Calculated properties

Pm2O3 [P-3m1], neutral Li interstitial, 30-atom cell, Pm-rich by PBEsol => ΔEf 1.72 eV
FeCo2B4 [Immm, orthorhombic] by HSE06 (remark: doubtful) => mean atomic volume 7.7 Å3/atom
Co2NiTe6 [P-31m, trigonal], 2D slab, 2-layer stack by rVV10 => cleavage energy Ecl 0.71 J/m^2
Zr4CuSe4S4 [F-43m], (001) surface, 5.2 Å film by PBEsol => specific surface energy 0.55 J/m^2
LaNi4Si [Cmmm, orthorhombic], Hf-on-La substitution (Hf_La), 1 of 6 replaced by HSE06 => substitution energy E_sub 0.19 eV
Ta3W4Mo2 [P-3m1, trigonal], neutral Mo vacancy (V_Mo), 36 atoms per supercell by r2SCAN => electronic density of states near the Fermi level (within about 0.4 eV) 0.598 states/eV per atom
Ir8Rh2Co [C2/m], (001) surface, 5.8 Å film by r2SCAN => nearest-neighbor distance averaged over all atoms 2.585 Å, extent of the slab's atomic coordinates along the surface normal 4.927 Å, shortest interatomic distance 2.509 Å
La2PtPd(11-20) surface [R-3m, rhombohedral], d_slab = 4.2 Å by r2SCAN+SOC => electronic density of states near the Fermi level (within about 0.2 eV) 0.925 states/eV per atom
Zr3Ni4Si2(10-10) surface [P-62m, hexagonal], d_slab = 21.8 Å by vdW-DF3-opt1 (remark: doubtful: it includes the strain energy of another functional's geometry) => specific surface energy 2.42 J/m^2
SrHfO3 [Ima2, orthorhombic] by PBEsol => mean atomic volume 14.7 Å3/atom
Ra2SrPo3 [P-3m1, trigonal] by r2SCAN => K0 27 GPa
wolframite-type MgMoO4 [P2/c], Si substituting for O (next to 1 Mg and 2 Mo), 1 in 16 by HSE12 => theoretical widest band gap in the vicinity of the Fermi level 1.946 eV, theoretical HOMO-LUMO gap 1.946 eV, total spin moment per cell 0.000 Bohr magnetons, maximum spin magnetic moment on a single atom 0.931 Bohr magnetons [measured: MgMoO4 (C2/m): optical gap = 4.97 eV (the energy at which the edge's Urbach tails converge, from 100 to 500 K, by optical absorption, on a single crystal)]
ZnV2O4 [Fd-3m, cubic], Pt-on-vanadium substitution (Pt_V), 1 of 8 replaced by PBEsol (remark: not the ground state) => unit-cell parameter a 8.378 Å, average bond length at the dopant site (6 nearest neighbors) 2.105 Å, volume change per atom 1.916 %
HfCo6Si6 [P6/mmm, hexagonal] by PBEsol => mean atomic volume 11.6 Å3/atom
YScRhPt [P4mm], neutral Pt-on-Rh antisite, 32-atom cell by HISS => electronic density of states near the Fermi level (within about 0.4 eV) 0.425 states/eV per atom
MoN [P63/mmc, hexagonal] by LDA => electronic density of states near the Fermi level (within about 0.4 eV) 0.437 states/eV per atom